How well do first-principles methods describe Ca2AgSi3 (Fmmm)?

Volume
- calculated, r2SCAN: 21.47 Å³/atom
- calculated, PBE: 21.7 Å³/atom
- measured: 21.55 Å³/atom (diffraction)